{"compound": "Br3 Cl3 Cs2 Pb1 Sn1", "space_group": "Pm, #6", "method": "HSE06@PBE", "calculated minimum direct band gap [eV]": 1.944}
{"compound": "As1 F5", "space_group": "I4/m, #87", "system": "biaxial ε∥ = +0.8%, (001) plane", "method": "PBE0@PBE", "calculated minimum direct band gap [eV]": 6.960}
{"compound": "Al1 Lu1 N4 Sc2", "space_group": "I-4m2, #119", "method": "revTPSS", "calculated minimum direct band gap [eV]": 0.251}
{"compound": "O6 Se2 Ti1", "space_group": "P21/c, #14", "system": "+1.6% biaxial strain parallel to (001), zero out-of-plane strain", "method": "DFT-LDA", "calculated minimum direct band gap [eV]": 2.424}
{"compound": "Hf1 S1 Se1", "system": "isolated sheet", "method": "DFT (PBE)", "calculated minimum direct band gap [eV]": 1.720}
{"compound": "Mo2 S3 Se1", "space_group": "P3m1, #156", "system": "+2.4% [11-20] uniaxial strain", "method": "PBE0@PBE", "calculated minimum direct band gap [eV]": 2.502}
{"compound": "Ga2 Se1 Te1", "space_group": "P63mc, #186", "system": "biaxial ε∥ = -1.5%, (0001) plane", "method": "PBE+D3(BJ)", "calculated minimum direct band gap [eV]": 0.586, "observed": "GaTe0.5Se0.5 (alloy, monoclinic, C2/m): band gap 1.8 eV (nanostructure, photoluminescence)"}
{"compound": "HfTiSe4", "space_group": "Pc", "method": "DFT-LDA", "calculated minimum direct band gap [eV]": 0.334}